First-principles data

Experiment gives CsI (Pm-3m) a volume of 47.62 Å³/atom (diffraction). When CsCl-type caesium iodide is calculated with r²SCAN+rVV10, the volume is 46.7 Å³/atom. We ran r²SCAN+rVV10 on KC₈Br in Cmmm, orthorhombic and found that its volume is 14.4 Å³/atom. We ran DFT-r2SCAN on ScPdGa4 in Cmcm and found that its volume is 17.1 Å³/atom. When U2RuGa8 (P4/mmm) is measured, the volume is 18.53 Å³/atom (diffraction). When U₂RuGa₈ in P4/mmm, tetragonal is calculated with DFT-r2SCAN, the volume is 18.6 Å³/atom. As measured, LiBeN (P21/c) has a volume of 8.58 Å³/atom (diffraction). We ran r²SCAN+rVV10 on LiBeN in Pnma and found that its volume is 6.6 Å³/atom. We ran DFT-r2SCAN on K2CaCuF6 in P4/mmm and found that its volume is 15.0 Å³/atom. When copper tungsten sulfide in I-42m, tetragonal is calculated with DFT-PBE, the volume is 25.4 Å³/atom. Measurements on CaMn2O4 (Pbcm) find a volume of 10.89 Å³/atom (293 K, diffraction). We ran r²SCAN+U on marokite (CaMn₂O₄) and found that its volume is 10.9 Å³/atom. When K7Mn2O6I3 in Cm is calculated with DFT-r2SCAN, the volume is 29.8 Å³/atom. When Cr₃GeO₆ in P312, trigonal is calculated with r²SCAN+U, the volume is 11.0 Å³/atom. We ran r²SCAN+rVV10 on lithium hexachloroindate in C2, monoclinic and found that its volume is 20.5 Å³/atom. We ran DFT-PBE on InGaS₃ in Cmc2₁, orthorhombic and found that its volume is 25.4 Å³/atom. Measurements on NbCl4 (C2/m) find a volume of 24.57 Å³/atom (diffraction). We ran r²SCAN+rVV10 on niobium(IV) chloride in C2/m, monoclinic and found that its volume is 24.3 Å³/atom. When NaAu₃Tl₂As₂ in R3m, rhombohedral (no spin) is calculated with r²SCAN+rVV10, the volume is 24.0 Å³/atom. We ran DFT-HSE06 on Cu2MgS2 in I-42d and found that its volume is 20.7 Å³/atom. We ran DFT-r2SCAN on CaNb2N2 in P63/mmc and found that its volume is 13.6 Å³/atom. When YbSbO₄ in I4₁md, tetragonal is calculated with DFT-HSE06, the volume is 12.9 Å³/atom. Experiment gives MgV2O6 (C2/m) a volume of 11.28 Å³/atom (diffraction). We ran DFT-r2SCAN on brannerite-type magnesium metavanadate and found that its volume is 11.2 Å³/atom. When Ba2Mg2PtZn5 in P4mm is calculated with DFT-r2SCAN, the volume is 23.0 Å³/atom. When Ta₂Ir₃Cu₅ in P4/mmm, tetragonal (no spin) is calculated with DFT-PBE, the volume is 13.9 Å³/atom. When KBe₂F₅ in C2, monoclinic is calculated with DFT-r2SCAN, the volume is 12.9 Å³/atom. We ran DFT-PBE on LaTaSiO₆ in P-1, triclinic (no spin) and found that its volume is 13.5 Å³/atom. We ran r²SCAN+U on Ba₂V₃O₉·H₂O in Cm, monoclinic and found that its volume is 13.7 Å³/atom. When KLi2P in R-3m is calculated with DFT-r2SCAN, the volume is 22.1 Å³/atom. We ran DFT-r2SCAN on CrMnB8 in P2/m and found that its volume is 7.2 Å³/atom. In experiments on MgAl2S4 (Pnma), the volume is 19.10 Å³/atom (diffraction). We ran DFT-r2SCAN on magnesium thioaluminate in I-4, tetragonal and found that its volume is 22.2 Å³/atom. In the lab, MgF2 (P42/mnm) shows a volume of 10.87 Å³/atom (diffraction). We ran DFT-PBE on magnesium difluoride in Fd-3m, cubic and found that its volume is 27.4 Å³/atom. We ran DFT-r2SCAN on NaCa₂Ru₂Si₂ in I4/mmm, tetragonal and found that its volume is 23.3 Å³/atom. As measured, CsF (Fm-3m) has a volume of 27.11 Å³/atom (diffraction). We ran DFT-PBE on rock-salt caesium fluoride in Fm-3m, cubic and found that its volume is 28.6 Å³/atom. As measured, LuN (Fm-3m) has a volume of 13.53 Å³/atom (diffraction). When LuN in Fm-3m is calculated with DFT-PBE, the volume is 13.5 Å³/atom. We ran DFT-PBE on Eu₃S₂F₄ in I4/mmm, tetragonal and found that its volume is 17.5 Å³/atom. When Li₆SiS₄I₂ in Cc, monoclinic is calculated with DFT-r2SCAN, the volume is 22.3 Å³/atom.